First-principles data

Formula & Space group & System & Theory & Result & experimental value \\
\hline
trigonal MgPbS$_{2}$ & P3m1 & - & DFT-r2SCAN & unit-cell edge length a 4.081 Å; c 7.807 Å; ρ$_{calc}$ 4.359 g/cm^3; mean distance to the closest neighbouring atom 2.544 Å; shortest bond length from Pb to its first coordination sphere 2.747 Å; first-shell Pb bond distance (max.) 2.747 Å & - \\
trigonal INiO$_{6}$Rb & P312 & pressurized to 3 GPa & revTPSS & mean atomic volume 14.8 A^3/atom & - \\
hexagonal AuPb & P6$_{3}$/mmc & - & optB88-vdW & c$_{13}$ 45.45 GPa; c$_{33}$ 94.98 GPa; c$_{44}$ 20.75 GPa; Poisson's ratio (Hill) 0.382; longitudinal acoustic velocity (polycrystalline average) 2.475 km s⁻¹; isotropic aggregate V$_{S}$ 1.081 km s⁻¹ & - \\
triclinic Cl$_{4}$GaHg & P$\bar{1}$ & +2.4% uniaxial deformation along [100] & r2SCAN+D3(BJ) & total energy per atom referenced to zero strain 0.644 meV atom⁻¹; tension-positive uniaxial stress 0.416 GPa & - \\
orthorhombic GeIn$_{3}$Sc$_{4}$ & Pmm2 & - & DFT-PBEsol & ΔH$_{f}$ -0.50 eV/atom & - \\
orthorhombic AlGa$_{4}$InN$_{8}$Y$_{2}$ & Amm2 & - & DFT-PBEsol & lowest photon energy hν with α ≥ 10 μm⁻¹ 2.918 eV; spectral reflectance at 589 nm 23.43 %; real part of the complex refractive index at 589 nm 2.859; k at 589 nm 0.211; real part of the complex refractive index at 193 nm 2.106; k at 193 nm 1.761 & - \\
CdCu3O4 & Pm-3n & - & SevenNet-l3i5 (machine-learned potential) & longitudinal acoustic velocity (polycrystalline average) 5.631 km s⁻¹; isotropic aggregate V$_{S}$ 2.516 km s⁻¹; Θ$_{D}$ (elastic) 380.2 K & - \\
monoclinic AlGa$_{4}$In$_{3}$N$_{8}$ & Pm & - & PET-OMAD-S (machine-learned potential) & Θ$_{D}$ (elastic) 495.2 K & - \\
antiperovskite Ca3SnO & Pm-3m & - & DFT-r2SCAN & unit-cell edge length a 4.826 Å; ρ$_{calc}$ 3.765 g/cm^3; mean distance to the closest neighbouring atom 2.613 Å; shortest bond length from O to its first coordination sphere 2.413 Å; first-shell O bond distance (max.) 2.413 Å & a = 4.83 Å (cubic antiperovskite) \\
rhombohedral InS$_{2}$Sc & R3m & pressurized to 2 GPa & DFT-HSE06 & theoretical band gap 0.72 eV & - \\
Pb3MoO6 & C2/m & - & EV93 & lowest photon energy hν with α ≥ 10 μm⁻¹ 2.252 eV; spectral reflectance at 589 nm 31.04 %; real part of the complex refractive index at 589 nm 3.505; k at 589 nm 0.192; real part of the complex refractive index at 193 nm 1.968; k at 193 nm 1.232 & - \\
cubic MoW & Fd$\bar{3}$m & - & DFT-HSE06 & theoretical band gap 0.00 eV & - \\